Calculated properties

* Nb5TaN6 in R32: SCAN density of states within about 0.4 eV of the Fermi level 0.124 states/eV per atom
* Lu2Sc2S3O4 in Amm2: HSE06 density 6.032 g/cm³, mean distance to the nearest neighbour 2.173 Å, lattice constant a 7.953 Å, lattice constant b 3.593 Å, lattice constant c 11.56 Å, mean distance from Lu to its 4 nearest neighbours 2.206 Å
* ordered Mg0.25Zn0.75Te in P3m1: BLYP volume 33.0 Å³/atom
* ordered BaZr0.5Ti0.5N2 in I-4: PET-OMAD-S (machine-learned potential) (remark: without LO-TO splitting) top optical phonon 793 cm-1
* Ir2RuW in Ama2: vdW-DF-cx (remark: doubtful: it includes the strain energy of another functional's geometry) energy of formation -0.33 eV/atom
* ordered In0.8Al0.2As0.6Sb0.4 in R3m: AM05 calculated band gap 0.00 eV
* β-SeO2 in Pmc21, -0.8% biaxial strain in the (001) plane: optB88-vdW volume 14.3 Å³/atom; vs lab value: unstrained SeO2 (P42/mbc): volume = 14.75 Å³/atom (286 K, diffraction)
* RuRh2Ta in P4/mmm: r2SCAN resistivity times mean free path, ρλ (in the basal plane) 8.006 10⁻¹⁶ Ω m², resistivity times mean free path, ρλ (along c) 6.651 10⁻¹⁶ Ω m²
* BaMgSiSn2 in I-4m2: HSE06 (remark: without LO-TO splitting) top optical phonon 241 cm-1
* Ga2Zn2VZrHf2 in C222: HISS volume 17.0 Å³/atom
* CuLi4NBrCl in Imm2, +1% biaxial strain in the (010) plane: PBEsol volume 16.3 Å³/atom
* Zr3S5Te in P3m1, -1.5% uniaxial strain along [11-20]: BEEF-vdW volume 25.8 Å³/atom
* ordered CuGaSe0.5S0.5Te in C2: r2SCAN hole mass (harmonic mean over directions) 0.232 m_e, highest zone-centre vibration of the computed cell 301.0 cm⁻¹, energy of mixing from CuGaSTe and CuGaSeTe in the I212121 structure -1.691 meV/atom
* NiScLiGe in F-43m: rVV10 volume 14.1 Å³/atom
* PdTeSe in P21/m: optB86b-vdW energy of formation -0.31 eV/atom
* Cu2BaGeS4 in P3121, -0.8% biaxial strain in the (0001) plane: MACE-MPA-0 (machine-learned potential) energy relative to the unstrained cell 0.862 meV/atom, mean in-plane stress, positive in tension -0.779 GPa
* ordered Zr0.25Ti0.75S2 in R-3m, at 1.5 GPa: r2SCAN change in volume -2.747 %
* InCdSbTe in R3m: PBEsol energy of formation -0.22 eV/atom
* IrRu4Nb3 in I4/mmm: SevenNet-0 (machine-learned potential) bulk modulus 232 GPa
* AlHg3La in I4mm, +1% biaxial strain in the (001) plane: HSE06 (remark: without LO-TO splitting) top optical phonon 296 cm-1
* In2YNaCl6 in R3: HSE06 lowest optical phonon at the zone centre (negative if imaginary) 31.76 cm⁻¹
* AgTi3 in Pm-3n, -3% biaxial strain in the (001) plane: HSE06 lowest optical phonon at the zone centre (negative if imaginary) 123.0 cm⁻¹
* AlCoRuTa in P4mm: LDA energy of formation -0.51 eV/atom
* TiVSi in P4/nmm: PBEsol density of states within about 0.2 eV of the Fermi level 0.763 states/eV per atom, shear modulus (Hill average) 55.14 GPa, Young's modulus (Hill average) 148.5 GPa, elastic constant C11 195.6 GPa, elastic constant C12 172.7 GPa, elastic constant C13 93.35 GPa